BaCF (C2/m, no. 12)
functional: r2SCAN+D3(BJ)-ATM
volume per atom: 21.3 Å3/atom

Ru6GeSi2 (P-62m, no. 189)
functional: WC
volume per atom: 13.7 Å3/atom

beta-mercury(II) sulfide (F-43m, no. 216), +3% biaxial strain in the (001) plane
functional: optPBE-vdW
volume per atom: 27.7 Å3/atom
experimental value: unstrained HgS (F-43m): volume 25.05 Å³/atom (diffraction)

ordered RhCd0.5Hg1.5 (Cmmm, no. 65), +1.5% uniaxial strain along [010]
functional: PBEsol
volume per atom: 17.5 Å3/atom

ordered In0.8Al0.2As (I-4, no. 82)
functional: mBEEF
volume per atom: 27.3 Å3/atom

L12 Ni3In
functional: PBEsol
volume per atom: 12.5 Å3/atom

ZrZn7 (Fm-3m)
functional: PBEsol
volume per atom: 15.6 Å3/atom

ordered Sn0.25Ge0.75S2 (P1, no. 1)
functional: r2SCAN
volume per atom: 25.1 Å3/atom

TaGa2Al (I4/mmm, no. 139)
functional: HSE06
volume per atom: 15.6 Å3/atom

V2CO (R3m)
functional: PET-OMAD-S (machine-learned potential)
volume per atom: 8.8 Å3/atom

ordered In0.4Al0.6Sb (R3m, no. 160)
functional: PET-OMAD-S (machine-learned potential)
volume per atom: 31.2 Å3/atom

MoWO6 (P4/n)
functional: r2SCAN
volume per atom: 13.6 Å3/atom